[HSE06@PBE] ordered In0.75Ga0.25N (P63mc, No. 186): computed direct band gap = 1.163 eV
[rev-vdW-DF2] MoReSe4 (R3m, No. 160), on the lattice of MoReS4: mean NN distance = 2.507 Å, average Se-site bond length (3 nearest neighbors) = 2.509 Å
[MACE-MPA-0 (machine-learned potential)] Co4ErSi (P-6m2, No. 187): bulk modulus B = 159 GPa
[PBEsol] C2SiTi (P3m1, No. 156): computed direct band gap = 1.305 eV
[r²SCAN] ordered Zr0.2Hf0.8N (I4/mmm, No. 139) (remark: doubtful: it includes the strain energy of another functional's geometry): ΔEf = -2.0 eV per atom
[r²SCAN] ordered Ge0.2Si0.8C (I-4m2, No. 119), on the lattice of SnSi4C5: hole eff. mass (directional harmonic avg.) = 0.431 mₑ
[optB88-vdW] BP (P63/mmc) (remark: doubtful: so small a gap may close between the k-points): computed E_gap = 0.1 eV; vs expt.: BP (F-43m): band gap = 2.2 eV (powder, optical spectroscopy)
[optB88-vdW] gallium(II) sulfide (P63/mmc, No. 194), started as wurtzite: cell volume per atom = 23 A^3/atom